Zr2CoAg in Amm2, #38 / PET-OMat-S (machine-learned potential) / volume: 18.6 Å3/atom
Zr2Nb3N5 in P-6m2, #187 / DFT-PBE / D(E) averaged from about 0.2 eV below to about 0.2 eV above E_F: 0.360 states/eV per atom
KZn2Ga in F-43m / DFT-PBE / D(E) averaged from about 0.2 eV below to about 0.2 eV above E_F: 0.433 states/eV per atom / average Fermi velocity: 7.746 10⁵ m/s
wurtzite BP in P63mc, #186, under biaxial strain of +2% in the (0001) plane / GW (G₀W₀@PBE) / calculated direct band gap: 3.457 eV; vs observed: BP (F-43m): smallest direct gap 4.25 eV (film, photo- and electroreflectance)
Ta2Nb2MoRuN6 in P-6 / DFT-PBEsol / volume: 11.1 Å3/atom
CdSnS2 in P4/mmm / MACE-MPA-0 (machine-learned potential) / volume: 22.9 Å3/atom
Ag3Se2 in P-421m, #113 / DFT-r2SCAN / theoretical density: 6.942 g cm⁻³ / average nearest-neighbor distance ⟨d_NN⟩: 2.638 Å / a: 6.975 Å / c: 4.735 Å / mean first-shell distance at the Ag site: 2.804 Å
ScInGa2O6 in R3, #146 / DFT-r2SCAN / electron band mass: 0.32 m_e
Se2S in C2, -1% biaxial strain in the (001) plane / PBE+D3(BJ) / lowest ω_opt(Γ) (< 0 if imaginary): 128.3 1/cm
Al2TeSe in R3m, #160 / rev-vdW-DF2 (remark: doubtful) / electron band mass: 0.41 m_e
β-Ta in P42/mnm / DFT-PBEsol / volume: 18.0 Å3/atom; vs observed: Ta (P-421m): volume 18.44 Å³/atom (295 K, diffraction)
InGaSe3 in R32, #155, same cell size and shape as InGaS3 / DFT-PBEsol / average nearest-neighbor distance ⟨d_NN⟩: 2.469 Å / average distance from the Se site to its 4 nearest neighbors: 2.545 Å